First-principles data

SrMgZnAl2 (space group I-4m2) / DFT-PBEsol (remark: without LO-TO splitting) / highest optical phonon frequency at Γ 325 cm^-1
epsilon-indium(II) selenide, +0.8% [0001] uniaxial strain / PET-OMAD-S+D3(BJ) (machine-learned potential) (remark: without LO-TO splitting) / highest optical phonon frequency at Γ 229 cm^-1; vs measured: unstrained InSe (P-6m2): highest zone-centre phonon 226 cm⁻¹ (Raman scattering)
Hf2ZrSe4Te2 (space group P3m1) / rVV10 (remark: without LO-TO splitting) / highest optical phonon frequency at Γ 233 cm^-1
RbCrSe2 (space group I-4m2) / DFT-r2SCAN (remark: without LO-TO splitting) / highest optical phonon frequency at Γ 258 cm^-1
2H-metallic silver, [0001], [11-20] shear strain component = +4.5% / EAM (force field) (remark: without LO-TO splitting) / highest optical phonon frequency at Γ 174 cm^-1
Al4P3As (space group Pmm2) / PET-OMat-S (machine-learned potential) (remark: without LO-TO splitting) / highest optical phonon frequency at Γ 427 cm^-1
Cs2NaZnF6 (space group Fm-3m) / PET-MAD-S 1.6 (machine-learned potential) (remark: without LO-TO splitting) / highest optical phonon frequency at Γ 408 cm^-1
MgTiAuLi (space group F-43m) / DFT-PBEsol (remark: without LO-TO splitting) / highest optical phonon frequency at Γ 388 cm^-1
ordered TaSi0.5Ge1.5 (space group Cm) / DFT-PBEsol (remark: without LO-TO splitting) / highest optical phonon frequency at Γ 294 cm^-1
Ti3Ir2CoAl3 (space group P-62m) / SevenNet-l3i5 (machine-learned potential) (remark: without LO-TO splitting) / highest optical phonon frequency at Γ 362 cm^-1
rutile SnO2 (space group P42/mnm), -1% uniaxial strain along [001] / MACE-MPA-0 (machine-learned potential) (remark: without LO-TO splitting) / highest optical phonon frequency at Γ 708 cm^-1; vs measured: unstrained SnO2 (rutile, P42/mnm): highest zone-centre phonon 779.2 cm⁻¹ (powder, Raman)
Nb2V3Al (space group R-3m), biaxially strained by -1.2% in the (11-20) plane / DFT-r2SCAN (remark: without LO-TO splitting) / highest optical phonon frequency at Γ 469 cm^-1
ZnAl4P4S (space group R3m) / DFT-HSE06 (remark: without LO-TO splitting) / highest optical phonon frequency at Γ 487 cm^-1
In4N2PAs (space group Pm), [010], [001] shear strain component = +6.75% / PET-OMAD-S (machine-learned potential) (remark: without LO-TO splitting) / highest optical phonon frequency at Γ 486 cm^-1
BaMgO2 (space group P3121) / r2SCAN+D3(BJ)-ATM (remark: without LO-TO splitting) / highest optical phonon frequency at Γ 645 cm^-1
LiScCuAl (space group F-43m) / DFT-HSE06 (remark: without LO-TO splitting) / highest optical phonon frequency at Γ 418 cm^-1